Calculated properties

* stannite Cu2ZnGeS4 (#121), +1.5% shear strain between [001] and [100]: HSE06 lowest photon energy hν with α ≥ 10 μm⁻¹ 2.537 eV, spectral reflectance at 589 nm 24.69 %, index of refraction n for 589 nm light 2.963, imaginary refractive index (589 nm) 0.178, index of refraction n for 193 nm light 2.616, imaginary refractive index (193 nm) 1.439 [measured: unstrained Cu2ZnGeS4 (I-4): refractive index 2.65 (at 886 nm, variable-angle spectroscopic ellipsometry)]
* Zn8S5Se2Te (P3m1), +1.5% biaxial strain in the (0001) plane: LAK lowest photon energy hν with α ≥ 10 μm⁻¹ 3.779 eV, spectral reflectance at 589 nm 18.74 %, index of refraction n for 589 nm light 2.526, imaginary refractive index (589 nm) 0.008, index of refraction n for 193 nm light 2.574, imaginary refractive index (193 nm) 2.151
* Au2 K2 Te4 Zr1 (#21): PBEsol lowest photon energy hν with α ≥ 10 μm⁻¹ 1.425 eV, spectral reflectance at 589 nm 38.34 %, index of refraction n for 589 nm light 3.319, imaginary refractive index (589 nm) 1.696, index of refraction n for 193 nm light 1.707, imaginary refractive index (193 nm) 1.880
* Lu1 Se4 Ta1 (#13): HSE06 lowest photon energy hν with α ≥ 10 μm⁻¹ 1.821 eV, spectral reflectance at 589 nm 39.21 %, index of refraction n for 589 nm light 4.023, imaginary refractive index (589 nm) 1.115, index of refraction n for 193 nm light 2.006, imaginary refractive index (193 nm) 2.003
* Fr4AgBr3 (Cmmm): TASK lowest photon energy hν with α ≥ 10 μm⁻¹ 3.814 eV, spectral reflectance at 589 nm 6.080 %, index of refraction n for 589 nm light 1.655, imaginary refractive index (589 nm) 0.000, index of refraction n for 193 nm light 1.739, imaginary refractive index (193 nm) 0.155
* Cu1 Ga1 O1 S1 (#14): PBEsol lowest photon energy hν with α ≥ 10 μm⁻¹ 2.136 eV, spectral reflectance at 589 nm 22.81 %, index of refraction n for 589 nm light 2.744, imaginary refractive index (589 nm) 0.450, index of refraction n for 193 nm light 2.185, imaginary refractive index (193 nm) 1.264
* Al1 Cl1 S1 (#160), +1.6% uniaxial strain along [11-20], other dimensions held: HSE06+D3 lowest photon energy hν with α ≥ 10 μm⁻¹ 5.999 eV, spectral reflectance at 589 nm 9.933 %, index of refraction n for 589 nm light 1.920, imaginary refractive index (589 nm) 0.000, index of refraction n for 193 nm light 2.679, imaginary refractive index (193 nm) 0.287
* ordered Sc0.125In0.75Ga0.125N (#156): r²SCAN lowest photon energy hν with α ≥ 10 μm⁻¹ 2.430 eV, spectral reflectance at 589 nm 20.21 %, index of refraction n for 589 nm light 2.578, imaginary refractive index (589 nm) 0.350, index of refraction n for 193 nm light 1.997, imaginary refractive index (193 nm) 1.415
* Ag1 H4 N1 Se4 W1 (#82): r2SCAN+D3(BJ) lowest photon energy hν with α ≥ 10 μm⁻¹ 1.733 eV, spectral reflectance at 589 nm 30.83 %, index of refraction n for 589 nm light 2.836, imaginary refractive index (589 nm) 1.298, index of refraction n for 193 nm light 1.848, imaginary refractive index (193 nm) 1.252
* ordered Mg0.5Hg0.5GeP2 (#82), +2.4% uniaxial strain along [001]: r²SCAN lowest photon energy hν with α ≥ 10 μm⁻¹ 2.077 eV, spectral reflectance at 589 nm 41.12 %, index of refraction n for 589 nm light 4.508, imaginary refractive index (589 nm) 0.536, index of refraction n for 193 nm light 1.589, imaginary refractive index (193 nm) 2.326
* Zn5HgSe6 (P1): r2SCANh lowest photon energy hν with α ≥ 10 μm⁻¹ 2.912 eV, spectral reflectance at 589 nm 27.68 %, index of refraction n for 589 nm light 3.212, imaginary refractive index (589 nm) 0.160, index of refraction n for 193 nm light 2.126, imaginary refractive index (193 nm) 2.220
* Hf1 Se3 Sr1 (#38): r²SCAN lowest photon energy hν with α ≥ 10 μm⁻¹ 1.786 eV, spectral reflectance at 589 nm 33.63 %, index of refraction n for 589 nm light 3.571, imaginary refractive index (589 nm) 0.792, index of refraction n for 193 nm light 2.199, imaginary refractive index (193 nm) 1.421
* As2 O3 (#186), at 12 GPa: B1WC lowest photon energy hν with α ≥ 10 μm⁻¹ 3.391 eV, spectral reflectance at 589 nm 24.53 %, index of refraction n for 589 nm light 2.962, imaginary refractive index (589 nm) 0.000, index of refraction n for 193 nm light 2.779, imaginary refractive index (193 nm) 1.723 [measured: As2 O3 (claudetite) at ambient pressure: refractive index 1.92 (at 589 nm, anisotropic crystal)]
* Se1 Te1 Zr1 (#24): B1WC lowest photon energy hν with α ≥ 10 μm⁻¹ 2.431 eV, spectral reflectance at 589 nm 25.79 %, index of refraction n for 589 nm light 3.063, imaginary refractive index (589 nm) 0.013, index of refraction n for 193 nm light 1.283, imaginary refractive index (193 nm) 1.295
* Si3GeC6 (Cm), +2.4% uniaxial strain along [100], other dimensions held: HSE06 lowest photon energy hν with α ≥ 10 μm⁻¹ 4.237 eV, spectral reflectance at 589 nm 22.09 %, index of refraction n for 589 nm light 2.773, imaginary refractive index (589 nm) 0.016, index of refraction n for 193 nm light 3.726, imaginary refractive index (193 nm) 1.189
* Ca1 Cu2 Ge1 S4 (#121): PBEsol lowest photon energy hν with α ≥ 10 μm⁻¹ 1.935 eV, spectral reflectance at 589 nm 33.43 %, index of refraction n for 589 nm light 3.491, index of refraction n for 193 nm light 2.374, imaginary refractive index (193 nm) 1.581